{"compound": "CuSiB₆", "space_group": "R-3m", "method": "r2SCAN+rVV10", "atomic volume [Å3/atom]": 8.9}
{"compound": "UScAl₄", "space_group": "F-43m", "method": "PBE", "atomic volume [Å3/atom]": 19.2}
{"compound": "Y₂NiOs₃", "space_group": "P6₃/mmc", "method": "r2SCAN", "atomic volume [Å3/atom]": 17.3}
{"compound": "Ag2CdGeSeS3", "space_group": "Pmn21", "method": "r2SCAN", "atomic volume [Å3/atom]": 23.8}
{"compound": "LiMnF₄", "space_group": "P1", "method": "r2SCAN+U", "atomic volume [Å3/atom]": 19.2}
{"compound": "Sr₂NiSiO₅", "space_group": "P4/mmm", "method": "r2SCAN", "atomic volume [Å3/atom]": 11.1}
{"compound": "W₃Co₂Si", "space_group": "Fd-3m", "method": "r2SCAN", "atomic volume [Å3/atom]": 13.1}
{"compound": "RbAgHgTe₂", "space_group": "I-4m2", "method": "HSEsol", "atomic volume [Å3/atom]": 31.3}
{"compound": "Co₃PdF₁₂", "space_group": "P-1", "method": "r2SCAN+U", "atomic volume [Å3/atom]": 12.1}
{"compound": "Sm₇Rh₃", "space_group": "P6₃mc", "method": "r2SCAN", "atomic volume [Å3/atom]": 27.1}
{"compound": "BeHfF₆", "space_group": "Fm-3m", "method": "r2SCAN", "atomic volume [Å3/atom]": 13.1}
{"compound": "K3Sn5Cl3F10", "space_group": "Cmcm", "method": "r2SCAN+rVV10", "atomic volume [Å3/atom]": 19.6, "expt.": "volume 20.22 Å³/atom (173 K, diffraction)"}
{"compound": "GdMg₂", "space_group": "Fd-3m", "method": "PBE", "atomic volume [Å3/atom]": 26.6, "expt.": "volume 26.27 Å³/atom (diffraction)"}
{"compound": "KAlH₄", "space_group": "Cmcm", "method": "r2SCAN", "atomic volume [Å3/atom]": 17.6, "expt.": "KAlH4 (I41/a): volume 15.62 Å³/atom (diffraction)"}
{"compound": "TlF", "space_group": "Fm-3m", "method": "PBE", "atomic volume [Å3/atom]": 23.0, "expt.": "TlF (Pma2): volume 20.52 Å³/atom (diffraction)"}
{"compound": "Eu₂AlTaO₆", "space_group": "Fm-3m", "method": "r2SCAN", "atomic volume [Å3/atom]": 11.8}